Computed values

1. hexagonal NaSnN (P6_3mc): PBEsol volume 17 Å³/atom; vs lab value: volume = 17.44 Å³/atom (220 K, diffraction)
2. Ni2Si (I4/mmm): PBEsol volume 12 Å³/atom; vs lab value: Ni2Si (P63/mmc): volume = 10.22 Å³/atom (diffraction)
3. AuCu3-type YIn3: r2SCAN volume 25 Å³/atom; vs lab value: volume = 24.33 Å³/atom (diffraction)
4. InGaP2 (P3m1), +2.4% uniaxial strain along [0001]: PET-OMAD-S (machine-learned potential) volume 23 Å³/atom